| Compound | Space group | Case | lab value | Method | Remark | Result |
|---|---|---|---|---|---|---|
| indium monophosphide | - | Ti dopant on an In site, 1-in-16 replacement | undoped InP (sphalerite, F-43m): band gap 1.3 eV | revPBE0 | doubtful: the run may have ended in a false, metastable or unconverged electronic or spin state | calculated largest gap near E_F 1.156 eV; calculated E_LUMO − E_HOMO 0.000 eV |
| MgSiO3 | Imm2 | neutral O vacancy (site 4 of 4), 30-atom cell | undoped MgSiO3 (enstatite, Pbca): band gap 8.8 eV (300 K, normal-incidence specular reflectance) | DFT (r2SCAN) | - | calculated largest gap near E_F 3.938 eV; calculated E_LUMO − E_HOMO 3.938 eV |
| Cs₃KS₂ | P4̄m2 | Rb dopant on a Cs site (site 2 of 3), 1-in-12 replacement | - | DFT (r2SCAN) | - | calculated largest gap near E_F 2.231 eV; calculated E_LUMO − E_HOMO 2.231 eV |
| Fr₃TeSe | P3 | - | - | TM | - | calculated largest gap near E_F 1.187 eV; calculated E_LUMO − E_HOMO 1.187 eV |
| Fe₃Al₂Si₃ | P1̄ | Hf dopant on a Fe site (12-fold site), 1-in-12 replacement | undoped Fe3Al2Si3 (P-1): band gap 0.18 eV (polycrystal, Arrhenius plot of resistivity) | HISS | - | calculated largest gap near E_F 0.578 eV; calculated E_LUMO − E_HOMO 0.578 eV |
| FrAuCl₃ | I4/mmm | Ni dopant on an Au site (4-fold site), 1-in-8 replacement | - | HSEsol | - | calculated largest gap near E_F 0.580 eV; calculated E_LUMO − E_HOMO 0.580 eV; net μ_spin per cell 1 μB; maximum local spin moment 1.193 μB |
| stannite-type copper zinc tin selenide | - | Mg dopant on a Cu site, 1-in-8 replacement | undoped Cu2ZnSnSe4 (I-4): band gap 1.0 eV | hybrid DFT (HSE06) | doubtful | calculated largest gap near E_F 0.479 eV |
| MgCd₂Zn₂O₅ | I4̄m2 | Cu dopant on a Zn site, 1-in-10 replacement | - | hybrid DFT (HSE06) | - | calculated largest gap near E_F 1.814 eV; calculated E_LUMO − E_HOMO 1.814 eV; net μ_spin per cell 1 μB; maximum local spin moment 0.772 μB |
| SiSSe | Cmmm | Te dopant on a Se site, 1-in-16 replacement | - | HSE12s | - | calculated largest gap near E_F 2.963 eV; calculated E_LUMO − E_HOMO 2.963 eV |
| Mg2C3 | Pnnm | Ba substituting for Mg, 1 in 12 | - | hybrid DFT (HSE06) | - | calculated largest gap near E_F 2.078 eV; calculated E_LUMO − E_HOMO 2.078 eV |
| MgCu2SiS2Se2 | C2 | neutral Si-on-Mg antisite, 32-atom cell | - | hybrid DFT (HSE06) | - | calculated largest gap near E_F 0.642 eV; calculated E_LUMO − E_HOMO 0.642 eV |
| Al3P2Sb | P3m1 | As substituting for P (site 1 of 2), 1 in 18 | - | Hartree-Fock | - | calculated largest gap near E_F 6.306 eV; calculated E_LUMO − E_HOMO 6.306 eV |